Calculated properties

## BaCu2As2 [No. 139], (100) facet, slab thickness = 10.5 Å
PET-MAD-S 1.6 (machine-learned potential) results
surface energy σ: 0.85 J/m²

## HfMoC [No. 62], V_Hf^{0}, 24-atom host supercell, chemical potentials taken from the elemental phases
MACE-MPA-0 (machine-learned potential) results
defect formation enthalpy ΔHf: 3.80 eV

## BaCaAl4Ga4 [No. 65]
PBE results
remark: doubtful
energy of mixing ΔE_mix (reference states: BaCaAl8 and BaCaGa8, both in space group Cmmm): -30.52 meV/atom

## periclase (magnesium monoxide), (001) facet, slab thickness = 8.5 Å
r²SCAN results
E_vac − E_VBM: 5.50 eV
expt.: MgO (Fm-3m): ionisation energy = 6.7 eV (MIES)

## MnCo2O6 [No. 12], atomically thin sheet, 2 layers thick
PBE+D3(BJ) results
energy of cleavage: 0.32 J/m²

## Ba3Zr2O7 [No. 139], V_O^{0} (site 2 of 3), 24-atom supercell
PBEsol results
computed largest energy gap near the Fermi level: 2.531 eV
computed E_gap (HOMO-LUMO): 0.000 eV

## SnGeSi2O8 [No. 35]
PBE results
computed largest energy gap near the Fermi level: 2.431 eV
computed E_gap (HOMO-LUMO): 2.431 eV

## Ta5NbN6 [No. 189]
MACE-MPA-0 (machine-learned potential) results
C44: 91.83 GPa

## Pt4GeSi3 [No. 6], As_Si (site 1 of 3), 8.33% As substitution
PBE results
cell parameter a: 5.723 Å
lattice parameter b: 3.672 Å
c-axis length: 6.064 Å
average bond length at the dopant site (8 nearest neighbors): 2.745 Å
change in cell volume per atom: 1.125 %

## MnBi2Se2Te2 [No. 160], atomically thin sheet, thickness 1 layer
LDA results
remark: doubtful
CBM depth below vacuum: 4.70 eV

## In3GaSe4 [No. 156], Sn_Ga, on 1 of 4 sublattice sites
HSE06 results
computed largest energy gap near the Fermi level: 0.406 eV
computed E_gap (HOMO-LUMO): 0.000 eV

## Hf2TiC3 [No. 71]
WC results
remark: doubtful: it includes the strain energy of another functional's geometry
formation energy: -1.01 eV per atom

## NbN (niobium(III) nitride) [No. 109], (110) facet, slab thickness = 13.4 Å
PBE results
E_vac − E_VBM: 2.98 eV

## CrB-type ZrNi, (001) facet, slab thickness = 10.1 Å
EAM (force field) results
surface energy σ: 2.03 J/m²

## ZrTa2C3 [No. 11], (100) facet, slab thickness = 5.5 Å
PET-OMat-S (machine-learned potential) results
surface energy σ: 2.94 J/m²

## Cd5S4Se [R3m]
PET-OMat-S (machine-learned potential) results
formation energy: -0.64 eV per atom

## matteuccite (NaH3SO5), N_O (site 5 of 5), 10% N substitution
PW91 results
computed largest energy gap near the Fermi level: 3.598 eV

## hcp elemental rhodium
PBE results
DOS within ~0.2 eV of EF: 1.629 states/eV per atom

## alpha-titanium [No. 194]
PBE results
computed energy band gap: 0.00 eV
expt.: band gap = 0 eV (a metal, no gap)

## SbTe2I [Pmma], (001) surface, 11.3 Å film
r²SCAN results
remark: doubtful: it includes the strain energy of another functional's geometry
surface energy σ: 0.13 J/m²

## Co2HfSi2 [No. 139], (100) facet, slab thickness = 7.4 Å
PBE results
remark: doubtful: it includes the strain energy of another functional's geometry
surface energy σ: 2.61 J/m²

## NiAu [No. 12], (001) facet, slab thickness = 12.9 Å
vdW-DF-C09 results
remark: doubtful: it includes the strain energy of another functional's geometry
surface energy σ: 2.06 J/m²

## GaAl5P6 [No. 156], Al_P^{0} (site 5 of 6), 36-atom supercell
PBEsol results
remark: doubtful
net μ_spin per cell: 0.250 μB
highest spin magnetic moment among all atomic sites: 0.020 μB

## Sn (elemental tin), film with its surfaces parallel to the (110) planes, ~10 Å thick, outermost Sn replaced by Ge
PBE results
workfunction: 4.51 eV